Calculated properties

Q: What does r²SCAN give for MgCdZn2O4 (Cmmm)?
A: The calculated maximum gap around the Fermi energy is 1.539 eV and the calculated energy gap between occupied and unoccupied states is 1.539 eV.

Q: What does HISS give for BaTaRhO6 (P312) (remark: doubtful)?
A: The calculated maximum gap around the Fermi energy is 1.846 eV.

In experiments on Si0.5Ge0.5 (alloy, amorphous), the optical gap is 1.43 eV (film, hydrogenated a-Si,Ge:H, about 50 at.% Ge, magnetron sputtered, Tauc plot).
Task: estimate the HSE result for ordered Si0.5Ge0.5 (C2).
Answer: calculated maximum gap around the Fermi energy 1.022 eV and calculated energy gap between occupied and unoccupied states 1.022 eV

Q: What does HSEsol give for a substitutional In impurity at the Zn site (In_Zn) in MnZnTi2O6 (R3) (1 in 4)?
A: The calculated maximum gap around the Fermi energy is 2.415 eV, the calculated energy gap between occupied and unoccupied states is 0.466 eV and the largest local magnetic moment (spin contribution) is 4.527 Bohr magnetons.

In experiments on MgMoO4 (C2/m), the optical gap is 4.97 eV (the energy at which the edge's Urbach tails converge, from 100 to 500 K, by optical absorption, on a single crystal).
Q: What does HSE give for a substitutional Au impurity at the Mg site (Au_Mg) in wolframite-type magnesium molybdate (1 in 4)?
A: The calculated maximum gap around the Fermi energy is 1.163 eV and the calculated energy gap between occupied and unoccupied states is 0.000 eV.

Q: What does HSE give for SrYAgSe3 (Cmcm)?
A: The calculated maximum gap around the Fermi energy is 2.214 eV and the calculated energy gap between occupied and unoccupied states is 2.214 eV.

Q: What does revPBE0 give for CsK2Cu3Sb2 (R-3m)?
A: The calculated maximum gap around the Fermi energy is 2.472 eV and the calculated energy gap between occupied and unoccupied states is 2.472 eV.

Q: What does DD-RSH-CAM give for a substitutional Rh impurity at the Fe site (Rh_Fe) in ordered K1.5Na0.5FeO4 (P-3m1) (1 in 6) (remark: doubtful: the run may have ended in a false, metastable or unconverged electronic or spin state)?
A: The calculated maximum gap around the Fermi energy is 2.160 eV, the calculated energy gap between occupied and unoccupied states is 0.000 eV and the total spin moment per cell is 11 Bohr magnetons.

Q: What does SCAN0 give for a substitutional vanadium impurity at the Sn site in wurtzite-stannite Ag2HgSnSe4 (1 in 4)?
A: The calculated maximum gap around the Fermi energy is 1.659 eV, the calculated energy gap between occupied and unoccupied states is 1.659 eV, the total spin moment per cell is 1 Bohr magnetons and the largest local magnetic moment (spin contribution) is 1.366 Bohr magnetons.

In the lab, undoped GeSe2 (amorphous) shows an optical gap of 2.18 eV (298 K, Tauc gap).
Task: estimate the r²SCAN result for a substitutional In impurity at the Ge site (In_Ge) in GeSe2 (germanium diselenide) (I-42d) (1 in 16).
Answer: calculated maximum gap around the Fermi energy 1.935 eV and calculated energy gap between occupied and unoccupied states 0.000 eV

Q: What does DD-r2SCANH give for a substitutional Ga impurity at the Al site (Ga_Al) (site 5 of 6) in Al3P2As (Pm) (1 in 12)?
A: The calculated maximum gap around the Fermi energy is 2.264 eV and the calculated energy gap between occupied and unoccupied states is 2.264 eV.

Q: What does r²SCAN give for a substitutional Al impurity at the Zn site (Al_Zn) (site 2 of 4) in HgZn2SSe2 (Pm) (1 in 8)?
A: The calculated maximum gap around the Fermi energy is 0.566 eV and the calculated energy gap between occupied and unoccupied states is 0.000 eV.